DFT results

stannite copper cadmium germanium selenide (I4̄2m) / DFT (PBEsol) (remark: without LO-TO splitting) / maximum zone-center phonon frequency (no LO-TO splitting): 261 cm^-1 [lab value: Cu2CdGeSe4 (Pmn21): highest zone-centre phonon = 277 cm⁻¹ (powder, 295 K, micro-Raman)]
Al₃InAsSb₃ (Cm), +2% equibiaxial strain in (001) / HSE06 hybrid DFT / calculated energy gap: 0.88 eV
Z-phase CrTaN (P4/nmm), -1.5% equibiaxial strain in (001) / HSE06 hybrid DFT / V/N: 10.7 Å³ per atom
molybdenum, [110] axis strained uniaxially by -0.5% / spline MEAM (force field) / V/N: 15.9 Å³ per atom [lab value: unstrained Mo (Im-3m): volume = 15.59 Å³/atom (diffraction)]
Mo₂NbTaC₃ (R3m) / rev-vdW-DF2 / electronic density of states near the Fermi level (within about 0.2 eV): 0.474 states/eV per atom
gallium tantalate (Cmmm), [010] axis strained uniaxially by +3% / DFT-LDA / V/N: 10.9 Å³ per atom
ScInSe2 (P63/mmc) / r2SCAN meta-GGA / ρ_calc: 5.195 g/cm³ / avg. NN distance rNN: 2.851 Å / cell length a: 3.905 Å / length of lattice vector c: 15.38 Å / mean distance d_avg of the 3 nearest atoms from the Se site: 2.724 Å
Pb₅C₄Ge (I4̄m2), under biaxial strain of +1% in the (001) plane, other dimensions fixed / HSE06 hybrid DFT / electronic density of states near the Fermi level (within about 0.2 eV): 0.119 states/eV per atom / energy relative to the unstrained structure: 2.289 meV/atom / mean in-plane normal stress in the tension-positive convention: 1.728 GPa
SnCu₂Ba (R3̄m) / DFT (PBEsol) (remark: without LO-TO splitting) / maximum zone-center phonon frequency (no LO-TO splitting): 201 cm^-1
Cu₃V (I4/mmm), constrained to the VNi₃ lattice / PBEsol+SOC / electronic density of states near the Fermi level (within about 0.2 eV): 1.061 states/eV per atom / maximum atom-resolved spin moment: 0.860 μ_B / highest atom-resolved orbital moment mL in absolute value: 0.002 μ_B
Ba₄PI₄Br (C2/m) / r2SCAN meta-GGA / ρ_calc: 4.168 g/cm³ / avg. NN distance rNN: 3.349 Å / cell length a: 21.46 Å / lattice constant b: 4.844 Å / length of lattice vector c: 9.274 Å / cell angle beta (conventional cell): 105.2 deg
Cu₂LaP₂ (P3̄m1) / r2SCAN meta-GGA / electronic density of states near the Fermi level (within about 0.2 eV): 0.575 states/eV per atom / isotropically averaged Drude plasma energy: 4.137 eV / Drude ħω_p (ab-plane component): 4.214 eV / intraband plasma frequency ωp (E ∥ c): 3.979 eV / (ρλ)_avg over directions: 13.74 10⁻¹⁶ Ω m² / in-plane ρ0 × λ (⊥ c): 13.75 10⁻¹⁶ Ω m²
Cs2SnCl4Br2 (C2/m) / r2SCAN+D3(BJ) / me*: 0.69 m0
ZrHf₂Te₃H₆ (Cm) / DFT (PBEsol) / Hill shear modulus: 64.62 GPa / Young's modulus (Voigt–Reuss–Hill average): 158.6 GPa / VRH Poisson's ratio: 0.227 / longitudinal sound speed in the polycrystalline material: 4.611 km s⁻¹ / speed of sound (shear waves, polycrystal): 2.739 km s⁻¹ / elastic-constant Debye temperature TD: 379.7 K
rhombohedral LaGaO3 (R-3c), +2.4% biaxial strain in the (0001) plane / r2SCAN meta-GGA / calculated direct band gap: 3.991 eV [lab value: unstrained LaGaO3 (orthorhombic perovskite, Pnma): band gap = 4.4 eV]
ZnAlCu₂Mg₈ (P422) / SevenNet-l3i5 (machine-learned potential) (remark: without LO-TO splitting) / maximum zone-center phonon frequency (no LO-TO splitting): 287 cm^-1